PET-MAD-S 1.6 (machine-learned potential) gives pyrite PtN<sub>2</sub> a volume of 9.4 Å3/atom.

DFT-r2SCAN gives rhombohedral Pt<sub>4</sub>Cd (#166) a volume of 15.9 Å3/atom.

DFT-r2SCAN predicts that PbBe4SSe4 (I-4m2) has a volume of 19.8 Å3/atom.

DFT-PBEsol gives tetragonal SnAgSb (#129) a volume of 24.5 Å3/atom.

PET-MAD-S 1.6 (machine-learned potential) predicts that RbLi2CuSe2 (I4mm) has a volume of 24.8 Å3/atom.

DFT-PBEsol predicts that tetragonal CuHg<sub>2</sub>GaS<sub>4</sub> (#82) has a volume of 21.5 Å3/atom.

DFT-HSE06 gives rhombohedral MoV<sub>2</sub>C<sub>2</sub> (#166) a volume of 10.5 Å3/atom.

r2SCAN+D3(BJ) gives trigonal Zr<sub>2</sub>N (#162) a volume of 15.8 Å3/atom.

Experimentally, unstrained GaN (P63mc) has a volume of 11.52 Å³/atom (diffraction). GFN1-xTB (tight binding) gives B1 GaN (-3% equibiaxial strain in (111)) a volume of 10.6 Å3/atom.

DFT (LDA) predicts that GaAlNAs (P3m1) (at 3 GPa) has a volume of 15.6 Å3/atom.

PET-MAD-S 1.6 (machine-learned potential) predicts that orthorhombic Ca<sub>2</sub>MgO<sub>3</sub> (#71) has a volume of 12.3 Å3/atom.

SevenNet-l3i5 (machine-learned potential) gives triclinic ordered Li<sub>2</sub>SiSe<sub>0.5</sub>S<sub>2.5</sub> (#1) a volume of 20.7 Å3/atom.